Crystal	Space group	System	Method	Remark	Result	experiment
AlInB4N6	Cm	-	PET-MAD-S 1.6 (machine-learned potential)	-	atomic volume 9.7 Å3/atom	-
tetragonal ordered Zn0.5Cd0.5Te	P-4m2	-	r²SCAN	-	calculated width of the largest electronic gap close to EF 1.344 eV; calculated energy of the lowest unoccupied state relative to the highest occupied state 1.344 eV	-
rhombohedral ordered Ge0.75Si0.25	R3m	P replacing Si, 1 in 7	GGA-PBEsol	doubtful	energy of substitution 0.50 eV	-
MoS2	-	Re replacing Mo in a sheet, 14.3% Re	GGA-PBEsol	doubtful: the moment doesn't fit the electron count, so bands are partly filled on this k-mesh	cell spin magnetic moment 0.554 μ_B; maximum local spin moment 0.162 μ_B	-
tetragonal PtHgPb4 (100)	I422	11.3 Å film	GGA-PBE	-	γ_surf 0.31 J m⁻²	-
Nb2CAs MAX phase	P63/mmc	-	r²SCAN	-	a-axis length 3.344 angstrom; cell parameter along the c axis 11.87 angstrom	a = 3.322, c = 11.911 Å (293 K, powder XRD)
orthorhombic CoNiGeSi (110)	Pmm2	8.9 Å film	r²SCAN	-	mean nearest-neighbour (NN) spacing 2.321 angstrom; film thickness (nucleus to nucleus) 6.852 angstrom; min. internuclear distance 2.223 angstrom	-
rhombohedral ordered Ta0.5Nb0.5C (11-20)	R-3m	6.3 Å film	LDA	-	density of states N(E) averaged over approximately EF ± 0.2 eV 0.416 states/eV per atom	-
WTaS3Se	P3m1	neutral Ta interstitial, 24-atom cell	r²SCAN+rVV10	-	density of states N(E) averaged over approximately EF ± 0.4 eV 0.300 states/eV per atom	-
monoclinic B6N5P	Cm	C replacing N (site 3 of 5), 1 in 15	GGA-PBE	doubtful	cell spin magnetic moment 0.247 μ_B; maximum local spin moment 0.027 μ_B	-
chalcopyrite CuInS2	I-42d	Se replacing S, 1 in 16	GGA-PBEsol	-	energy of substitution 0.24 eV	-
monoclinic SnPtS2Se2	C2/m	-	PBE+D3(BJ)	-	atomic volume 21.2 Å3/atom	-
trigonal TiSi2C3	P3m1	Zr replacing Ti (site 1 of 2), 1 in 8	PET-OMat-S (machine-learned potential)	-	energy of substitution 0.62 eV	-
trigonal In9Ga3Se6TeS5	P31m	-	r²SCAN+D4	doubtful: it includes the strain energy of another functional's geometry	formation energy per atom -0.66 eV per atom	-
Pd2TeSe3	-	sheet	PET-OMAD-S (machine-learned potential)	-	formation energy per atom -0.20 eV per atom	-
SnGeSi	C2/m	(001) surface, 16.0 Å film, hydrogen-capped	HSE	-	calculated energy band gap 1.22 eV	-
orthorhombic GeS	Pnma	-	GGA-PBE	-	calculated energy band gap 1.30 eV	band gap = 1.6 eV
3C-Ag (110)	-	7.2 Å film	GGA-PBEsol	-	work function φ 4.30 eV	work function = 4.52 eV (single crystal, (110) face, photoelectric)
rhombohedral HfZrCN	R3m	-	rev-vdW-DF2	-	density of states N(E) averaged over approximately EF ± 0.4 eV 0.242 states/eV per atom	-
alpha-quartz SiO2 (0001)	-	7.3 Å film	GGA-PBEsol	-	calculated min. direct gap 3.611 eV	bulk SiO2 (P42/mnm): optical gap = 8.75 eV (single crystal, 290 K, optical absorption threshold)
monoclinic ordered In0.75Ga0.25N (010)	Cm	5.2 Å film	HSEsol	-	ionization potential 6.00 eV	-
chalcopyrite CdSiAs2 (110)	I-42d	8.5 Å film	LDA	-	electron affinity 4.38 eV	CdSiAs2 (chalcopyrite, I-42d): electron affinity = 3.85 eV
monoclinic ordered GeS0.75Se1.25 (100)	C2	15.3 Å film	HSE06@PBE	-	electron affinity 4.09 eV	-
tetragonal NaBi (110)	P4/mmm	4.8 Å film	r²SCAN+rVV10	-	density of states N(E) averaged over approximately EF ± 0.2 eV 0.285 states/eV per atom	-
FeCoNi	C2/m	(100) surface, 6.0 Å film	PET-OMat-S (machine-learned potential)	-	γ_surf 2.00 J m⁻²	-
monoclinic ZrWN2O2	C2/m	-	GGA-PBEsol	-	atomic volume 13.9 Å3/atom	-
trigonal ordered In0.5Al0.5P0.5As0.5 (11-20)	P3m1	8.2 Å film	PBE+D3(BJ)	-	ionization potential 5.45 eV	-
β-ZrNCl	-	2D sheet, 1 layer	r²SCAN+rVV10	-	ionization potential 6.93 eV	-
HfZrTi2O8	Pmm2	neutral Zr interstitial, 24-atom cell	GGA-PBE	-	displacement d_max of the most displaced host atom 0.888 angstrom	-
monoclinic ordered MgGe0.5Si0.5N2	Pc	-	r²SCAN	-	a-axis length 5.077 angstrom; lattice parameter b 6.531 angstrom; cell parameter along the c axis 5.376 angstrom; β angle of the conventional unit cell 90.04 deg	-
tetragonal scheelite BiVO4	-	Hf replacing Bi, 1 in 4	HSE	-	calculated energy of the lowest unoccupied state relative to the highest occupied state 1.841 eV; cell spin magnetic moment 1 μ_B; maximum local spin moment 0.727 μ_B	-
trigonal TaWMoP3	P3m1	-	GGA-PBEsol	-	formation energy per atom -0.75 eV per atom	-